DFT results

CuI, 2D sheet, two layers, turned 180°, I over I / PBE+D3(BJ) / conduction band minimum below the vacuum level: 2.82 eV
monoclinic PtPdCoFeB4 (space group Pm), 1 + 1 superlattice / vdW-DF-cx / electronic density of states near the Fermi level (within about 0.4 eV): 0.310 states/eV per atom
PtSe2, sheet, two layers, parallel, Se over Pt / r2SCAN+rVV10 / conduction band minimum below the vacuum level: 4.58 eV
hexagonal AuPd (space group P-6m2) / PET-OMat-S (machine-learned potential) / volume: 16.6 Å³ per atom
hexagonal MoNbS4 (space group P-6m2) / PBE+D3(BJ) / volume: 17.9 Å³ per atom
GaZnSb (space group F-43m) / DFT (LDA) (remark: doubtful: it includes the strain energy of another functional's geometry) / E_f: 0.21 eV/atom
WTe2, 2D sheet, two layers, parallel, Te over W / DFT-HSE06 (remark: doubtful: the step to a band edge, which was taken from another method's bands, may not hold here) / calculated electronic band gap: 1.56 eV
CsSnIClBr (space group Pmm2), 2 + 2 superlattice / DFT-r2SCAN / calculated electronic band gap: 0.70 eV
hexagonal FeCo (space group P-6m2) / RPBE / calculated electronic band gap: 0.00 eV; vs expt.: FeCo (phase not stated): band gap = 0 eV (metallic, no gap)
Zn2C2Co3Ni3 (space group R-3m), 2 + 2 superlattice / DFT-PBE / ρ: 7.992 g/cm3 / average nearest-neighbor distance: 2.017 angstrom / cell parameter a: 5.309 angstrom / lattice parameter c: 25.92 angstrom / Ni–neighbour distance averaged over the 2 closest atoms: 1.884 angstrom / Co–neighbour distance averaged over the 2 closest atoms: 1.866 angstrom
orthorhombic NiLaC2 (space group Amm2) / DFT-PBE / cell parameter a: 4.002 angstrom / unit-cell parameter b: 4.568 angstrom / lattice parameter c: 6.132 angstrom / ρ: 6.566 g/cm3 / average nearest-neighbor distance: 1.877 angstrom / La–neighbour distance averaged over the 14 closest atoms: 2.947 angstrom; vs expt.: a = 3.957, b = 4.561, c = 6.199 Å (orthorhombic CeNiC2 type, 300 K, neutron powder diffraction, on the paper's own axes)
cubic Ru2TaSc (space group Fm-3m) / SCAN / electronic density of states near the Fermi level (within about 0.4 eV): 0.183 states/eV per atom
trigonal FeCrCN (space group P3m1), 1 + 1 superlattice / PET-OMat-S (machine-learned potential) / Hill-averaged shear modulus GH: 28.42 GPa / E_VRH: 81.40 GPa / stiffness matrix element C11: 275.1 GPa / stiffness matrix element C12: 211.4 GPa / stiffness matrix element C13: 154.4 GPa / stiffness matrix element C33: 240.1 GPa
AgCu2Sn (space group Pmm2) / DFT-r2SCAN (remark: doubtful: it includes the strain energy of another functional's geometry) / E_f: 0.10 eV/atom
WS2, 2D sheet / DFT (LDA) / ionization energy: 5.93 eV
hexagonal HfGe (space group P6_3/mmc) / DFT-r2SCAN / E_f: -0.59 eV/atom